Benchmark for Dy3InN (Pm-3m)

Volume. In the lab it is 21.92 Å³/atom (diffraction). Calculations give 22.34 Å³/atom with DFT (PBE) and 22 Å³/atom with DFT (r2SCAN).